Computed values

When Bi2TaNbO8 (Pm) (-3% uniaxial strain along [100]) is calculated with PBEsol, the V/N is 13.6 Å³/atom.
We ran PBEsol on HfTa (R-3m) and found that its V/N is 19.7 Å³/atom.
When Cu5AuI6 (P3m1, No. 156) is calculated with GFN1-xTB (tight binding), the V/N is 30.6 Å³/atom.
We ran PBEsol on AgNaB2Te4 (I422, No. 97) and found that its V/N is 22.3 Å³/atom.
Experimentally, Ga2O3 (C2/m) has a volume of 10.44 Å³/atom (273 K, diffraction). We ran PBEsol on alpha-Ga2O3 (R-3c, No. 167) and found that its V/N is 9.7 Å³/atom.
We ran PET-MAD-S 1.6 (machine-learned potential) on LiPbN (P42/mmc) and found that its V/N is 16.9 Å³/atom.
In the lab, unstrained WO3 (P21/c) shows a volume of 13.22 Å³/atom (diffraction). We ran LDA on cubic WO3 ((110)-plane biaxial strain: -1%) and found that its V/N is 13.2 Å³/atom.
We ran PBE on ordered Ta0.5Nb0.5Ru (P4/mmm, No. 123) ((001)-plane biaxial strain: -3.6%) and found that its V/N is 15.6 Å³/atom.
When ordered Sn0.5Ge1.5SiN4 (Pm, No. 6) ((001)-plane biaxial strain: +3%) is calculated with PBEsol, the V/N is 12.7 Å³/atom.
In experiments on AgGaSe2 (I-42d), the volume is 24.26 Å³/atom (diffraction). When chalcopyrite AgGaSe2 (I-42d) is calculated with MACE-MPA-0 (machine-learned potential), the V/N is 25.8 Å³/atom.
When Sn2Sr3Eu2As6 (Pbam, No. 55) is calculated with PBE+U, the V/N is 29.4 Å³/atom.
We ran SevenNet-l3i5 (machine-learned potential) on VTi2HfO8 (Pmmm, No. 47) and found that its V/N is 11.1 Å³/atom.
When Co7Ta4Ge6 (Im-3m, No. 229) is calculated with PBEsol, the V/N is 13.2 Å³/atom.
When MoSTe (R3m, No. 160) ((0001)-plane biaxial strain: +1.5%) is calculated with LDA, the V/N is 20.8 Å³/atom.
We ran PBEsol on Ti2HfO6 (C2, No. 5) and found that its V/N is 20.8 Å³/atom.
In the lab, CrSb (P63/mmc) shows a volume of 19.88 Å³/atom (diffraction). We ran PBE on NiAs-type CrSb (P6_3/mmc, No. 194) (AFM stacking of FM (10-10) layers) and found that its V/N is 20.5 Å³/atom.
In experiments on Ti2CuS4 (Fd-3m), the volume is 17.89 Å³/atom (293 K, diffraction). When thiospinel Ti2CuS4 (Fd-3m, No. 227) is calculated with LDA, the V/N is 16.7 Å³/atom.
We ran PBE on Co2Cu2AlGaAs2 (Pm) (-1.2% biaxial strain in the (100) plane) and found that its V/N is 14.0 Å³/atom.
Experiment gives unstrained SnSr2S4 (Ama2) a volume of 26.61 Å³/atom (diffraction). We ran r2SCAN on SnSr2S4 (Ama2, No. 40) (+2% [100] uniaxial strain) and found that its V/N is 27.5 Å³/atom.
When Cd2InVO6 (C2/m) (-1% uniaxial strain along [001]) is calculated with PBEsol, the V/N is 11.6 Å³/atom.
We ran PBEsol on ordered HgS0.5Te0.5 (Cm, No. 8) and found that its V/N is 29.8 Å³/atom.
When ordered Hf0.5Ti0.5NbSi4 (Imm2, No. 44) is calculated with PBEsol, the V/N is 14.8 Å³/atom.
We ran LDA on Ge2Pb3C3Sn2 (P3m1, No. 156) and found that its V/N is 21.0 Å³/atom.
Measurements on unstrained MoP (P-6m2) find a volume of 14.35 Å³/atom (diffraction). We ran r2SCAN on hexagonal MoP ((0001)-plane biaxial strain: -1.6%) and found that its V/N is 14.1 Å³/atom.